Simulation summary

At the MACE-MPA-0+D3(BJ) (machine-learned potential) level, lanthanum copper oxytelluride (P4/nmm) shows an average volume per atom of 19.6 A^3/atom.
According to EDIP (force field), wurtzite carborundum (hexagonal wurtzite as starting point) has an average volume per atom of 10.4 A^3/atom. Experiment gives it a volume of 10.34 Å³/atom (diffraction).
At the r2SCAN+D3(BJ) level, Ca4CI4 (I4/mmm) (at 4.5 GPa) shows an average volume per atom of 26.5 A^3/atom.
According to PET-OMAD-S+D3(BJ) (machine-learned potential), InGa₃AlSb₅ (R3m) (biaxially strained by -1% in the (0001) plane) has an average volume per atom of 28.4 A^3/atom.
According to GFN1-xTB (tight binding), In₃Al₂P₅ (I-4m2) has an average volume per atom of 24.4 A^3/atom.
According to PET-OMAD-S (machine-learned potential), BaCaTi₂O₆ (P4/mmm) has an average volume per atom of 11.9 A^3/atom.
According to PET-OMat-S (machine-learned potential), half-Heusler TiCoAs (at a pressure of 10 GPa) has an average volume per atom of 13.9 A^3/atom.
At the SevenNet-0 (machine-learned potential) level, ReO3-type tungstia (biaxially strained by +1.5% in the (110) plane) shows an average volume per atom of 14.7 A^3/atom. In experiments on unstrained WO3 (P21/c), the volume is 13.24 Å³/atom (diffraction).
According to SevenNet-l3i5 (machine-learned potential), SiGe9 (Imm2) (-1.5% biaxial strain in the (100) plane) has an average volume per atom of 23.0 A^3/atom.
At the DFT (r2SCAN) level, Ti₄AlSi₃ (Pm) (biaxially strained by -2.4% in the (010) plane) shows an average volume per atom of 14.8 A^3/atom.
At the DFT (PBE) level, KInTi₂O₆ (I-42m) (at a pressure of 4 GPa) shows an average volume per atom of 11.4 A^3/atom.
At the DFT (PBEsol) level, FeScO₃ (R32) (at a pressure of 4 GPa) shows an average volume per atom of 10.4 A^3/atom.
According to MACE-MPA-0 (machine-learned potential), Ti₃PtSi₄ (Pm) has an average volume per atom of 14.6 A^3/atom.
At the MACE-MPA-0+D3(BJ) (machine-learned potential) level, Cs₂SrV₄O₁₂ (P4/mmm) shows an average volume per atom of 19.2 A^3/atom. Measurements on Cs2SrV4O12 (P4/mmm) find a volume of 18.41 Å³/atom (diffraction).
At the WC level, rock salt magnesium monoxide shows an average volume per atom of 9.5 A^3/atom. As measured, it has a volume of 9.34 Å³/atom (diffraction).
At the SevenNet-l3i5 (machine-learned potential) level, Al₄P₃As (R3m) (-3% [1-100] uniaxial strain) shows an average volume per atom of 21.1 A^3/atom.
At the DFT (r2SCAN) level, Hf₂Ti₃CN₄ (R-3m) shows an average volume per atom of 10.5 A^3/atom.
At the PET-MAD-S 1.6 (machine-learned potential) level, PbCdSeTe (R3m) (biaxially strained by -0.5% in the (0001) plane) shows an average volume per atom of 28.6 A^3/atom.
According to PET-OMAD-S (machine-learned potential), PtPdGe₂ (Pmc2₁) has an average volume per atom of 16.0 A^3/atom.
At the DFT (PBEsol) level, NbP (I41md) shows an average volume per atom of 15.7 A^3/atom.
At the DFT (PBEsol) level, InGaAs₂ (Aem2) (-0.5% [001] uniaxial strain) shows an average volume per atom of 25.4 A^3/atom.
According to CHGNet 0.3.0 (machine-learned potential), La3FeAl2O9 (P4/mmm) (+1.5% uniaxial strain along [001]) has an average volume per atom of 11.6 A^3/atom.
According to PET-OMat-S (machine-learned potential), Zr₂CoNiIn (Cmmm) (biaxially strained by +0.75% in the (001) plane) has an average volume per atom of 17.3 A^3/atom.
According to DFT (PBEsol), Mn₂Co₄GaSn (R-3m) has an average volume per atom of 12.0 A^3/atom.
At the MACE-MPA-0 (machine-learned potential) level, CrFeB2 (Pmc21) shows an average volume per atom of 8.1 A^3/atom.
At the DFT (r2SCAN) level, BaCa₃Al₂Nb₂O₁₂ (I4mm) shows an average volume per atom of 11.9 A^3/atom.
According to PBE+D4, 2H-gallium monosulfide has an average volume per atom of 21.2 A^3/atom. Experiment gives it a volume of 21.57 Å³/atom (diffraction).
According to DFT (PBEsol), NiIn₃ (P6₃/mmc) has an average volume per atom of 23.0 A^3/atom.
At the DFT (PBEsol) level, ZrSi (Cmmm) shows an average volume per atom of 17.5 A^3/atom. Measurements on ZrSi (Cmcm) find a volume of 17.49 Å³/atom (diffraction).
At the PET-OMat-S (machine-learned potential) level, MnCo₃ (R-3m) shows an average volume per atom of 11.4 A^3/atom.
At the PET-MAD-S 1.6 (machine-learned potential) level, face-centered cubic elemental rhodium (at a pressure of 5 GPa) shows an average volume per atom of 13.5 A^3/atom. Experimentally, Rh (Fm-3m) at ambient pressure has a volume of 13.75 Å³/atom (diffraction).
At the r2SCAN+D3(BJ) level, zinc blende ZnTe (biaxially strained by -0.5% in the (001) plane) shows an average volume per atom of 27.6 A^3/atom. Measurements on unstrained ZnTe (F-43m) find a volume of 28.22 Å³/atom (diffraction).